YIn2AlN4 [I-4m2], on the lattice of YSc2AlN4
functional: DFT (LDA)
calculated smallest direct gap: 0.340 eV

Se5S [P1]
functional: GW (G₀W₀@PBE)
calculated smallest direct gap: 1.977 eV

barium strontium hafnium oxide (BaSrHf₂O₆) [P4/mmm], -1.6% biaxial strain parallel to (110)
functional: RPBE
calculated smallest direct gap: 3.833 eV

diamond cubic Si [Fd3̄m]
functional: B3PW91
calculated smallest direct gap: 3.836 eV
expt.: smallest direct gap 3.4 eV (298 K, at Γ)

lead zirconium titanium oxide (Pb₂ZrTiO₆) [P4mm], -3% biaxial strain parallel to (100)
functional: HSEsol
calculated smallest direct gap: 3.860 eV

lanarkite (Pb₂SO₅)
functional: hybrid DFT (HSE06)
calculated smallest direct gap: 4.477 eV

silver magnesium gallium selenide (AgMg₂GaSe₄) [Pmn2₁], +3.6% biaxial strain parallel to (010)
functional: r²SCAN+D4
calculated smallest direct gap: 1.781 eV

TiSiC₂ [P6₃mc]
functional: DFT-PBE
calculated smallest direct gap: 1.030 eV

Al2PAs [P-4m2], on the lattice of Ga2PAs
functional: DFT (LDA)
calculated smallest direct gap: 1.290 eV

indium gallium nitride (In₅GaN₆) [P3m1], +1% uniaxial deformation along [0001], cell otherwise fixed
functional: hybrid DFT (HSE06)
calculated smallest direct gap: 0.664 eV

Ca2ZrTiO6 [P4/mmm], on the lattice of Sr2ZrTiO6
functional: DFT (r2SCAN)
calculated smallest direct gap: 2.365 eV

Ge₅Se₂Te₃ [R3̄m], at 0.5 gigapascals
functional: TPSS
calculated smallest direct gap: 0.371 eV

2H-WSe₂ [P6₃/mmc]
functional: GW (G₀W₀@PBEsol)
calculated smallest direct gap: 1.981 eV
expt.: smallest direct gap 1.69 eV (as the energy of the A exciton, extrapolated to 0 K, by reflectance contrast spectroscopy, on a flake 20 nm thick)

cubic AlN [F4̄3m]
functional: DFT-PBE
calculated smallest direct gap: 3.997 eV
expt.: AlN (F-43m): smallest direct gap 5.93 eV (film, spectroscopic ellipsometry)

2H-SiC
functional: DFT (r2SCAN)
calculated smallest direct gap: 4.487 eV
expt.: SiC (3C, F-43m): smallest direct gap 6.0 eV (298 K)

BiLi₂SbO₆ [R3], +1.6% biaxial strain parallel to (0001)
functional: DFT (LDA)
calculated smallest direct gap: 1.548 eV